{"formula": "wurtzite GaN", "case": "+2.4% isotropic strain within the (11-20) plane", "experimental value": "unstrained GaN (P63mc): volume = 11.52 Å³/atom (diffraction)", "xc": "Tersoff (force field)", "atomic volume [Å3/atom]": 11.7}
{"formula": "rock-salt GeS", "sg": "Fm-3m", "experimental value": "GeS (Pnma): volume = 20.48 Å³/atom (diffraction)", "xc": "DFT (r2SCAN)", "atomic volume [Å3/atom]": 19.6}
{"formula": "orthorhombic Zn3PSb", "sg": "Pmm2", "xc": "DFT (PBEsol)", "atomic volume [Å3/atom]": 20.6}
{"formula": "cubic CsHgBr3", "sg": "Pm-3m", "case": "under 0.5 GPa pressure", "experimental value": "CsHgBr3 (Pm-3m) at ambient pressure: volume = 38.42 Å³/atom (diffraction)", "xc": "DFT (PBE)", "atomic volume [Å3/atom]": 35.9}